LDA (VWN) gives Mg2PdAuAl (C2/c, No. 15) a density of states within about 0.4 eV of the Fermi energy of 0.352 states/eV per atom.

DFT-PBEsol predicts that NiCu3 (Pmmm, No. 47) has a lowest optical phonon frequency at Γ (imaginary shown as negative) of 135.9 cm^-1.

DFT-PBEsol predicts that CdZn2S3 (Cc) (remark: without LO-TO splitting) has a top zone-centre optical mode of 329 cm^-1.

DFT-PBEsol predicts that B2Al2PSb2As (C2, No. 5) has a calculated minimum direct energy gap of 0.283 eV.

N12 gives PtTe2 (P-3m1) a density of states within about 0.4 eV of the Fermi energy of 0.404 states/eV per atom.

SevenNet-l3i5 (machine-learned potential) gives SrRuFeB2 (I-4m2, No. 119) a single-crystal elastic constant C44 of 28.95 GPa, a Poisson's ratio from the Hill-averaged bulk and shear moduli of 0.294, a polycrystalline longitudinal sound velocity of 4.953 km/s, a polycrystalline shear wave velocity of 2.674 km/s and a θ_D from elastic constants of 357.6 K.

MACE-MPA-0 (machine-learned potential) predicts that NaCrTiS4 (Cm, No. 8) (under 5 GPa pressure) has a lowest optical phonon frequency at Γ (imaginary shown as negative) of 88.32 cm^-1.

DFT-PBEsol predicts that MgLuY (I4mm, No. 107) (in the unit cell of MgLaY) has a ρ_0λ along c of 17.62 10⁻¹⁶ Ω m².

BEEF-vdW predicts that Cu2C4N2H4IBr (P1, No. 1) has an excess enthalpy over a mechanical mixture of P-1 CuC2NH2Br and P-1 CuC2NH2I of 1.982 meV atom⁻¹.

vdW-DF-cx predicts that Mg2Ir3Sb (P-3m1) has an E_form of -0.29 eV atom⁻¹.

PET-MAD-S 1.6 (machine-learned potential) gives AuAlSe2 (P42/m) a compression modulus of 13 GPa.

MACE-MPA-0 (machine-learned potential) predicts that LaAuAgGe2 (I-4m2, No. 119) has a lowest optical phonon frequency at Γ (imaginary shown as negative) of 31.40 cm^-1.

rSCAN predicts that MgCu4Sn (F-43m, No. 216) has a density of states within about 0.2 eV of the Fermi energy of 0.143 states/eV per atom.

DFT (r2SCAN) predicts that CsK2TlCl4 (P2/m) (+2.4% biaxial strain in the (001) plane) (remark: without LO-TO splitting) has a top zone-centre optical mode of 151 cm^-1.

In experiments on Na3InP2 (P21/c), the volume is 22.15 Å³/atom (diffraction). r2SCAN+D3(BJ)-ATM predicts that Na3InP2 (Ibam, No. 72) has a volume per atom of 23.7 A^3/atom.

DFT-PBEsol predicts that Si7C (I-42m, No. 121) (under 7.5 GPa pressure) has a volume per atom of 16.1 A^3/atom.